DFT results

InGaP2 [P3m1] was studied in GFN1-xTB (tight binding), where its B<sub>0</sub> equals 71 GPa. AlB2As3 [Cmc21] (at 16 GPa) was studied in LAK, where its theoretical smallest direct gap equals 0.718 eV. Co4N [P-43m] was studied in PBE, where its ΔE<sub>f</sub> equals 0.30 eV per atom. In<sub>2</sub>AsP [P-4m2] ((001)-plane biaxial strain: +2.4%, cell clamped out of plane) was studied in PBEsol, where its softest optical mode frequency at q = 0 (negative if unstable) equals 60.38 1/cm. Ir<sub>2</sub>Al<sub>9</sub> [P2<sub>1</sub>/c] was studied in SevenNet-0 (machine-learned potential), where its ΔE<sub>f</sub> equals -0.53 eV per atom. Within PBEsol, a free-standing 2D crystal of SnS (uniaxially strained by +3.2% along a shortest lattice vector) (remark: doubtful: the k-points may have missed a band edge, or a crossing of bands) is found to have an ionization potential of 4.45 eV. Within PBE, FeSb2 [Fmmm] (remark: not the ground state) is found to have an electronic density of states near the Fermi level (within about 0.4 eV) of 0.947 states/eV per atom and a maximum spin magnetic moment on a single atom of 2.227 μB. Ge<sub>5</sub>Si<sub>3</sub> [P3m1] ((0001)-plane biaxial strain: +1.5%, cell clamped out of plane) was studied in LDA (remark: without LO-TO splitting), where its highest phonon wavenumber at q = 0 (without LO–TO splitting) equals 400 1/cm. ScTaFe<sub>3</sub>Pt<sub>3</sub> [P-4m2] was studied in rSCAN, where its magnetic moment per atom equals 0.73 Bohr magnetons per atom. BaSr2Sn3O9 [P4/mmm] (+2.4% uniaxial strain along [110], other dimensions held) was studied in HSE06@PBE, where its theoretical smallest direct gap equals 3.165 eV. MoGeSi [I4mm] was studied in PBE, where its electronic density of states near the Fermi level (within about 0.2 eV) equals 0.154 states/eV per atom and its ⟨v<sub>F</sub>⟩ equals 4.234 10⁵ m/s. Within PBE, WFeCo<sub>3</sub>Cu<sub>3</sub> [P-4m2] (remark: doubtful: it includes the strain energy of another functional's geometry) is found to have a ΔE<sub>f</sub> of 0.20 eV per atom. Within PBEsol, Na2Mn3VO8 [R-3m] is found to have a ΔE<sub>f</sub> of -1.89 eV per atom. TbNi4Si [Cmmm] (-0.5% biaxial strain in the (001) plane) was studied in PBE, where its lattice parameter a equals 5.051 Å, its b equals 8.134 Å, its length of lattice vector c equals 3.973 Å, its crystallographic density D<sub>x</sub> equals 8.583 g cm⁻³, its mean NN distance equals 2.445 Å and its minimum distance from Si to its nearest neighbors equals 2.369 Å. Measurements on TbNi4Si (Cmmm) find a = 5.058, b = 8.213, c = 3.948 Å (298 K, powder X-ray diffraction, on the paper's own axes). CoPb [Pm-3m] was studied in r2SCAN, where its atomic volume equals 17.8 Å^3/atom. Within LDA, HfTi<sub>3</sub>Si<sub>4</sub> [Pmn2<sub>1</sub>] ((001)-plane biaxial strain: -1.5%, cell clamped out of plane) (remark: doubtful: the average over energy may be far from the value at the Fermi level itself, and can even change the other way) is found to have an electronic density of states near the Fermi level (within about 0.4 eV) of 0.346 states/eV per atom.